crystal & space group & system & experiment & functional & remark & result \\
\hline
ordered Ge$_{2.5}$Si$_{0.5}$N$_{4}$ & No. 82 & biaxially strained by -4.5% in the (100) plane & - & HSE06@PBE & - & computed smallest direct gap 3.848 eV \\
rock-salt SrS & - & - & smallest direct gap = 4.83 eV (NaCl structure, 2 K, at X) & GW (G0W0 from PBE) & - & computed smallest direct gap 4.500 eV \\
NiAs-type VS & P63/mmc & - & - & DFT (PBE) & - & density of states within about 0.2 eV of the Fermi level 0.792 states/eV per atom; mean Fermi velocity 3.477 10⁵ m/s \\
YScGa$_{4}$N$_{6}$ & No. 8 & - & - & DFT (PBEsol) & - & volume 12.7 Å³/atom \\
GdGaAl$_{2}$O$_{6}$ & No. 8 & - & - & DFT (PBEsol) & - & magnetic moment 0.70 μB/atom \\
Rb$_{2}$CuFeF$_{6}$ & No. 139 & - & - & DFT (r2SCAN) & - & largest spin moment on one atom 4.190 μB \\
Li$_{3}$V$_{2}$SbO$_{6}$ & No. 12 & - & - & DFT (r2SCAN) & - & magnetic moment 0.00 μB/atom \\
Zn₄SSeTe₂ & #111 & - & - & PET-OMat-S+D3(BJ) (machine-learned potential) & - & lowest optical phonon at the zone centre (negative if imaginary) 52.84 cm⁻¹ \\
CuBiSCl$_{2}$ & No. 63 & - & optical gap = 1.25 eV (at an unstated temperature, by diffuse reflectance, on a polycrystalline sample) & DFT (PBE) & - & computed band gap 0.65 eV \\
CoCu & No. 187 & biaxially strained by +2.25% in the (10$\bar{1}$0) plane & - & DFT (PBEsol) & - & density of states within about 0.2 eV of the Fermi level 1.018 states/eV per atom; mean Fermi velocity 3.166 10⁵ m/s; spin polarisation near the Fermi level -65.79 %; largest spin moment on one atom 1.611 μB; energy relative to the unstrained cell 9.488 meV/atom; mean in-plane stress, positive in tension 6.515 GPa \\
CdSn3Cu2O6 & P4mm & - & - & PBE+D3(BJ) & - & volume 14.7 Å³/atom \\
Eu$_{6}$Si$_{5}$C$_{2}$ & No. 59 & - & - & PBE+U & - & magnetic moment 3.30 μB/atom \\
Cd$_{3}$S$_{2}$Se & No. 156 & (0001) in-plane biaxial strain of +1.5%, no out-of-plane cell relaxation & - & DFT (PBE) & - & hole mass (harmonic mean over directions) 0.307 m_e; mean in-plane stress, positive in tension 1.638 GPa \\
Mo2ReS3Se3 & - & sheet & - & LDA+SOC & doubtful & work function 4.40 eV \\
NiPdSi$_{2}$ & No. 4 & - & - & DFT (r2SCAN) & - & shortest distance from Pd to its first shell of neighbours 2.412 Å; longest distance from Pd to its first shell of neighbours 3.055 Å \\
Pt3PdGeSi3 & Pm & +3% biaxial strain in the (010) plane & - & DFT (r2SCAN) & - & density of states within about 0.2 eV of the Fermi level 0.263 states/eV per atom \\
Au$_{4}$In$_{7}$Sb & No. 38 & 1 GPa & - & LAK & - & volume 25.5 Å³/atom \\
MnNiSb$_{2}$S$_{6}$ & No. 5 & - & - & DFT-LDA & - & magnetic moment 0.19 μB/atom \\
AsSbSeTe$_{2}$ & - & isolated sheet, biaxial strain ε$_{∥}$ = +1.5% & - & DFT (PBE) & - & electron affinity 4.52 eV \\
In$_{3}$ScO$_{6}$ & No. 146 & biaxially strained by -2.25% in the (0001) plane & - & MACE-MPA-0+D3(BJ) (machine-learned potential) & - & energy relative to the unstrained cell 12.37 meV/atom; mean in-plane stress, positive in tension -6.971 GPa \\
ordered Ga$_{0.75}$Al$_{0.25}$P & No. 160 & 6 GPa & - & PET-OMat-S (machine-learned potential) & - & volume 19.5 Å³/atom \\
CrTiNbN$_{3}$ & No. 156 & - & - & DFT (PBEsol) & - & volume 9.4 Å³/atom \\
InFeO3 & R32 & - & InFeO3 (P63/mmc): volume = 11.67 Å³/atom (296 K, diffraction) & SevenNet-0 (machine-learned potential) & - & volume 12.0 Å³/atom \\
K$_{5}$Mn$_{2}$FeO$_{6}$ & No. 122 & - & - & DFT (r2SCAN) & - & magnetic moment 0.36 μB/atom \\
LiMgSn & No. 194 & - & - & DFT (PBE) & - & volume 22.2 Å³/atom \\
PdNi7 & Pmmm & +1.5% biaxial strain in the (001) plane & - & DFT (PBE) & - & magnetic moment 0.60 μB/atom \\
PbCu$_{2}$O$_{2}$ & No. 141 & - & - & MACE-MPA-0 (machine-learned potential) & - & lowest optical phonon at the zone centre (negative if imaginary) -166.8 cm⁻¹ \\
ordered Ge$_{0.5}$Si$_{2.5}$N$_{4}$ & No. 6 & biaxially strained by +2% in the (001) plane & - & GFN1-xTB (tight binding) & - & energy relative to the unstrained cell 9.023 meV/atom; mean in-plane stress, positive in tension 6.167 GPa \\
Mn$_{4}$Pb$_{2}$O$_{9}$F$_{2}$ & No. 12 & - & - & DFT (r2SCAN) & - & magnetic moment 0.71 μB/atom \\
pyrite-type ZnSe2 & Pa-3 & - & - & PBE+D3(BJ) & - & volume 20.5 Å³/atom \\
ZnGeN$_{2}$ & No. 156 & biaxially strained by +0.75% in the (0001) plane & unstrained ZnGeN2 (Pna21): volume = 11.40 Å³/atom (diffraction) & DFT (PBEsol) & - & volume 11.7 Å³/atom \\
PdSeS & No. 14 & [001] axis strained uniaxially by -2% & - & rev-vdW-DF2 & - & longest distance from S to its first shell of neighbours 2.365 Å; mean transverse strain 1.384 % \\